GaGeO3 (space group P-31m, trigonal)
functional: SevenNet-0 (machine-learned potential)
remark: without LO-TO splitting
highest phonon wavenumber at q = 0 (without LO–TO splitting): 701 cm^-1

CoFe2Mn (space group R-3m, rhombohedral)
functional: DFT (r2SCAN)
remark: without LO-TO splitting
highest phonon wavenumber at q = 0 (without LO–TO splitting): 290 cm^-1

AgC2InZr4 (space group P-6m2, hexagonal)
functional: hybrid DFT (HSE06)
remark: without LO-TO splitting
highest phonon wavenumber at q = 0 (without LO–TO splitting): 578 cm^-1

ordered Cd0.75Hg0.25Se (space group I-42m, tetragonal)
functional: Stillinger-Weber (force field)
remark: without LO-TO splitting
highest phonon wavenumber at q = 0 (without LO–TO splitting): 252 cm^-1

hcp Ru (space group P63/mmc), +3% uniaxial strain along [11-20]
functional: DFT-LDA
remark: without LO-TO splitting
highest phonon wavenumber at q = 0 (without LO–TO splitting): 271 cm^-1

CuPd2Sn4 (space group R-3m, rhombohedral), -1.6% biaxial strain in the (10-10) plane
functional: DFT (r2SCAN)
remark: without LO-TO splitting
highest phonon wavenumber at q = 0 (without LO–TO splitting): 230 cm^-1

Hf2PtS5Se (space group P3m1), +2% uniaxial strain along [1-100], other dimensions held
functional: PET-MAD-S 1.6+D3(BJ) (machine-learned potential)
remark: without LO-TO splitting
highest phonon wavenumber at q = 0 (without LO–TO splitting): 336 cm^-1

CoGe4Pd (space group R-3m, rhombohedral), -3% biaxial strain in the (0001) plane, other dimensions held
functional: PET-OMat-S (machine-learned potential)
remark: doubtful: it relaxed to a cell whose proportions differ from the given one's by over 8%; without LO-TO splitting
highest phonon wavenumber at q = 0 (without LO–TO splitting): 266 cm^-1

AgAuInPd (space group I-4m2, tetragonal)
functional: DFT (r2SCAN)
remark: without LO-TO splitting
highest phonon wavenumber at q = 0 (without LO–TO splitting): 160 cm^-1

Cd4Hg2SeTe5 (space group P3m1, trigonal)
functional: PET-OMat-S (machine-learned potential)
remark: without LO-TO splitting
highest phonon wavenumber at q = 0 (without LO–TO splitting): 155 cm^-1

As2Ga4InP3 (space group R3m, rhombohedral)
functional: PET-OMAD-S (machine-learned potential)
remark: without LO-TO splitting
highest phonon wavenumber at q = 0 (without LO–TO splitting): 368 cm^-1

Mg2NaRbSb2 (space group P4mm, tetragonal)
functional: PET-OMat-S (machine-learned potential)
remark: without LO-TO splitting
highest phonon wavenumber at q = 0 (without LO–TO splitting): 261 cm^-1

AgAsCl6Fr2 (space group Fm-3m, cubic), +1.2% biaxial strain in the (001) plane
functional: DFT (r2SCAN)
remark: without LO-TO splitting
highest phonon wavenumber at q = 0 (without LO–TO splitting): 255 cm^-1

AsAuC2Ta4 (space group P-6m2, hexagonal)
functional: DFT (PBEsol)
remark: without LO-TO splitting
highest phonon wavenumber at q = 0 (without LO–TO splitting): 667 cm^-1

CuKS (space group Cmcm, orthorhombic)
functional: r²SCAN+D3(BJ)-ATM
remark: without LO-TO splitting
highest phonon wavenumber at q = 0 (without LO–TO splitting): 424 cm^-1

CdHgSe8Zn6 (space group P3m1, trigonal)
functional: PET-MAD-S 1.6 (machine-learned potential)
remark: without LO-TO splitting
highest phonon wavenumber at q = 0 (without LO–TO splitting): 237 cm^-1

Ga2S2Te (space group I4_1md, tetragonal)
functional: DFT (r2SCAN)
remark: without LO-TO splitting
highest phonon wavenumber at q = 0 (without LO–TO splitting): 386 cm^-1

S2SeSn3Te3 (space group R3, rhombohedral)
functional: rev-vdW-DF2
remark: doubtful: it relaxed to a cell whose proportions differ from the given one's by over 8%; without LO-TO splitting
highest phonon wavenumber at q = 0 (without LO–TO splitting): 220 cm^-1

Al5TaTi2 (space group I4/mmm, tetragonal)
functional: DFT (r2SCAN)
remark: without LO-TO splitting
highest phonon wavenumber at q = 0 (without LO–TO splitting): 346 cm^-1

Ca2CuNi (space group Amm2, orthorhombic)
functional: hybrid DFT (HSE06)
remark: without LO-TO splitting
highest phonon wavenumber at q = 0 (without LO–TO splitting): 208 cm^-1

F6PbRe (space group R-3, rhombohedral)
functional: MACE-MPA-0 (machine-learned potential)
remark: without LO-TO splitting
highest phonon wavenumber at q = 0 (without LO–TO splitting): 578 cm^-1

Sr2NiCu (space group R3m)
functional: DFT (PBEsol)
remark: without LO-TO splitting
highest phonon wavenumber at q = 0 (without LO–TO splitting): 211 cm^-1

AuCl3Rb4 (space group Cmmm, orthorhombic), on the lattice of Rb4AuBr3
functional: DFT (r2SCAN)
remark: without LO-TO splitting
highest phonon wavenumber at q = 0 (without LO–TO splitting): 115 cm^-1

BaLiSb (space group P-6m2, hexagonal), on the lattice of LiBaAs
functional: DFT (PBEsol)
remark: without LO-TO splitting
highest phonon wavenumber at q = 0 (without LO–TO splitting): 451 cm^-1

ordered Ta0.75Nb0.25W (space group Cmmm, orthorhombic)
functional: DFT (PBEsol)
remark: without LO-TO splitting
highest phonon wavenumber at q = 0 (without LO–TO splitting): 240 cm^-1

Zr2FeRh (space group P4/mmm)
functional: GAM
remark: without LO-TO splitting
highest phonon wavenumber at q = 0 (without LO–TO splitting): 209 cm^-1

Fe5Ti (space group F-43m, cubic), at 5 GPa
functional: DFT (PBEsol)
remark: without LO-TO splitting
highest phonon wavenumber at q = 0 (without LO–TO splitting): 471 cm^-1

Be2CdS2Se2Zn (space group C2, monoclinic)
functional: DFT (r2SCAN)
remark: without LO-TO splitting
highest phonon wavenumber at q = 0 (without LO–TO splitting): 526 cm^-1

ordered W0.75Mo0.25Se2 (space group P-6m2, hexagonal), +2.4% biaxial strain in the (0001) plane, other dimensions held
functional: GFN1-xTB (tight binding)
remark: doubtful: it relaxed to a cell whose proportions differ from the given one's by over 8%; without LO-TO splitting
highest phonon wavenumber at q = 0 (without LO–TO splitting): 299 cm^-1

B3 beryllium telluride, +6.75% shear strain between [110] and [001]
functional: DFT (PBEsol)
remark: without LO-TO splitting
highest phonon wavenumber at q = 0 (without LO–TO splitting): 488 cm^-1
expt.: BeTe (F-43m): highest zone-centre phonon 461 cm⁻¹ (film, Raman scattering)

SnHg2Zn2Te5 (space group R3m)
functional: DFT (PBEsol)
remark: without LO-TO splitting
highest phonon wavenumber at q = 0 (without LO–TO splitting): 175 cm^-1

TiV2C (space group Cmcm)
functional: hybrid DFT (HSE06)
remark: without LO-TO splitting
highest phonon wavenumber at q = 0 (without LO–TO splitting): 565 cm^-1